DFT-LDA predicts that InAu$_2$Sb$_3$ in P3m1 has an average DOS within approximately ±0.2 eV of the Fermi level of 0.579 states/eV per atom.
r2SCAN meta-GGA gives AlNbO$_4$ in Cmmm a formation energy per atom of -3.0 eV per atom.
SCAN predicts that FePt in Pm$\bar{3}$m (remark: not the ground state) has an average DOS within approximately ±0.2 eV of the Fermi level of 1.027 states/eV per atom, an average electron speed at the Fermi level of 3.871 10⁵ m/s, a DOS spin polarization near E$_F$ of -72.15 % and a maximum atom-resolved spin moment of 3.253 Bohr magnetons. Experiment gives FePt (chemically ordered) an ordered moment of 2.8 μB (for Fe, neutron diffraction).
DFT (PBE) predicts that Sc$_2$Ru$_3$Ni$_3$C$_2$ in P$\bar{4}$m2 ((001) biaxial strain, ε = -2%) has an average volume per atom of 12 Å3/atom.
DFT-LDA gives ordered Hf$_{0.5}$Ti$_{0.5}$O$_2$ in I$\bar{4}$m2 (pressurized to 5 GPa) an average volume per atom of 12 Å3/atom.
r2SCAN meta-GGA gives InCuO in C2/c (pressurized to 2.5 GPa) an average volume per atom of 17 Å3/atom.
r2SCAN meta-GGA gives PtPdNi$_2$Si$_2$Ge$_2$ in Pm an average DOS within approximately ±0.2 eV of the Fermi level of 0.342 states/eV per atom.
HSE03 predicts that FeOCl in P2/c (-1.5% strain applied along the [100] axis) has a calculated E$_{gap}$ of 2.7 eV. Experimentally, unstrained FeOCl (Pmmn) has a band gap of 1.9 eV.
PW91 gives ordered AlP$_{0.25}$As$_{0.75}$ in Cm a calculated E$_{gap}$ of 1.5 eV.
r2SCAN meta-GGA predicts that Cu$_6$AlGe in Pmm2 ((100) biaxial strain, ε = +2%) has an average volume per atom of 13 Å3/atom.
r2SCAN meta-GGA gives Sn2SeTe in P4mm an average DOS within approximately ±0.2 eV of the Fermi level of 0.395 states/eV per atom and an average electron speed at the Fermi level of 6.294 10⁵ m/s.
GW (G0W0 from PBE) predicts that AlH3 in R-3c (at 4.5 GPa) has a calculated minimum direct band gap of 5.030 eV. Experimentally, AlH3 (R-3c) at ambient pressure has an optical gap of 3.72 eV (powder, UV-vis diffuse reflectance absorption edge).
DFT-LDA predicts that ScGaSi$_2$O$_7$ in C2 (cell parameters taken from ScInSi$_2$O$_7$) (remark: doubtful) has a hole effective mass (harmonic mean over directions) of 2.181 mₑ.
SevenNet-l3i5 (machine-learned potential) predicts that ScCu$_2$InO$_4$ in P$\bar{3}$m1 has an average volume per atom of 14 Å3/atom.
MACE-MPA-0 (machine-learned potential) gives SrTaZn$_4$Sb$_4$ in P2/m a VRH shear modulus G of 18.35 GPa, an E$_{Hill}$ of 50.09 GPa, a Voigt-Reuss-Hill Poisson ratio ν$_{VRH}$ of 0.365, a longitudinal wave velocity of the polycrystalline aggregate of 3.427 km/s, an aggregate shear-wave velocity V$_S$ of 1.582 km/s and a θ$_D$ from elastic constants of 186.5 K.
DFT (PBEsol) predicts that eta2-AlCu in C2/m has a lattice parameter a of 11.96 angstrom, a b of 4.056 angstrom, a c-axis length of 6.833 angstrom, a density ρ of 5.524 g cm⁻³, a mean nearest-neighbour distance of 2.444 angstrom and a lattice angle β of the conventional cell of 124.8 degrees. As measured, it has a density of 5.31 g/cm³ (η).
DFT (PBEsol) predicts that Sr$_3$Ti$_2$SnO$_9$ in P4/mmm has a calculated E$_{gap}$ of 1.8 eV.
r2SCAN meta-GGA gives KAu$_3$S$_2$ in C2/m (+1.5% strain applied along the [001] axis) a distance from sulfur to the furthest atom in its first coordination sphere of 2.340 angstrom.
PET-MAD-S 1.6 (machine-learned potential) gives ordered Mg$_{0.2}$Zn$_{0.8}$S$_{0.8}$Se$_{0.2}$ in R3m (+0.75% strain applied along the [1$\bar{1}$00] axis) an average volume per atom of 21 Å3/atom.
rigid-ion Morse (force field) gives ordered Sn$_{0.5}$Si$_{0.5}$O$_2$ in P$\bar{3}$m1 an elastic tensor component C$_{44}$ of 18.09 GPa and a Voigt-Reuss-Hill Poisson ratio ν$_{VRH}$ of 0.367.
MS2 gives Ti$_4$CoNi$_3$Si$_4$ in Pm an average volume per atom of 13 Å3/atom.
DFT (PBE) predicts that L10 PtZn in P4/mmm (pressurized to 9 GPa) (remark: without LO-TO splitting) has a top zone-centre optical mode of 215 cm-1.
optB88-vdW gives Cs$_4$TlNbBr$_{12}$ in R$\bar{3}$m an average volume per atom of 36 Å3/atom.
MACE-MPA-0 (machine-learned potential) predicts that Ni$_4$CuAl$_5$ in P$\bar{6}$m2 has a B$_0$ of 130 GPa.
DFT (PBE) predicts that L12-ordered PtFe$_3$ has a total magnetic moment per atom of 2.1 μB per atom. Experimentally, it has a saturation moment per atom of 2.2 μB (Cu3Au (L1_2) type, ordered, extrapolated to 0 K, magnetization).
r2SCAN meta-GGA gives alpha-Ti$_3$C$_2$Si (remark: doubtful: it includes the strain energy of another functional's geometry) a formation energy per atom of -1.0 eV per atom.
WC gives hexagonal perovskite CsMgCl$_3$ an electron effective mass m* of 0.38 mₑ.
GFN1-xTB (tight binding) gives HfSi$_3$C$_4$ in P3m1 an average volume per atom of 13 Å3/atom.
DFT (PBE) predicts that TaO$_2$F in P4$_2$/mmc has an average volume per atom of 15 Å3/atom.
DFT (PBE) predicts that MoSi$_4$C$_5$ in P3m1 (+0.8% strain applied along the [11$\bar{2}$0] axis) has an average DOS within approximately ±0.2 eV of the Fermi level of 0.152 states/eV per atom.
MACE-MPA-0 (machine-learned potential) predicts that CsCl-type MnHg (remark: not the ground state) has an average volume per atom of 18 Å3/atom. Measurements on it find a volume of 18.21 Å³/atom (diffraction).
DFT (PBE) gives Fe$_2$Pt$_3$Ni$_3$ in P4mm (uniaxially strained by +2% along [001], zero transverse strain) a total magnetic moment per atom of 1.2 μB per atom.